Formula  Symmetry  Case  Functional  Result  observed
rock-salt ScN  Fm-3m  -  PBEsol  volume 11.1 Å³/atom  volume 10.94 Å³/atom (diffraction)
Ge2SSe  -  sheet  PBEsol  lattice constant a 3.846 Å; lattice constant b 4.051 Å; mean distance to the nearest neighbour 2.439 Å; height between the outermost atoms 2.487 Å; mean distance from Ge to its 3 nearest neighbours 2.539 Å  -